Simulation summary

| Formula | Symmetry | Case | Method | Remark | Computed band gap [eV] | measured |
|---|---|---|---|---|---|---|
| Sr3AlGaAs4 | C2, No. 5 | - | HSE06 | - | 1.63 | - |
| BiSF | P6_3mc, No. 186 | - | HISS | - | 2.60 | - |
| Mg2Pb2SnS5 | R3m | (11-20) surface, 3.9 Å film | HISS | - | 3.33 | - |
| K2SrCd2O4 | C2/m | (010) surface, 3.7 Å film | LDA | - | 1.57 | - |
| NaH3O2 | Pbca | sheet, 1 layer | HISS | - | 6.65 | - |
| Ti5Co3Al2 (101) | P4/mmm, No. 123 | 11.3-Å-thick slab | r2SCAN | doubtful | 0.00 | - |
| CdMgHgZnS4 | C2, No. 5 | - | PBEsol | - | 1.24 | - |
| Hf3VS2Se6 | Cm, No. 8 | - | HISS | - | 0.00 | - |
| HfZr2TiS4O4 | C2, No. 5 | - | PBEsol | - | 0.60 | - |
| β-Sr2GeN2 | - | - | PBEsol | - | 0.00 | - |
| CaPtAuAl2 | P4/nmm | - | HSE06 | - | 0.00 | - |
| Ti5Zn2Al | I4/mmm, No. 139 | - | HSE06 | - | 0.00 | - |
| Ca2AuBi (110) | Fm-3m, No. 225 | 5.3-Å-thick slab | r2SCAN | - | 0.37 | - |
| CsRb4I5 | R-3m | (11-20) surface, 10.4 Å film | HSE06 | - | 4.37 | - |
| Ag4CuZn5 | P4/mmm, No. 123 | - | r2SCAN | - | 0.00 | - |
| Tl2CdGeSe4 | I-42m | - | r2SCAN-L | - | 1.00 | band gap = 1.52 eV (polycrystal, 300 K, optical absorption) |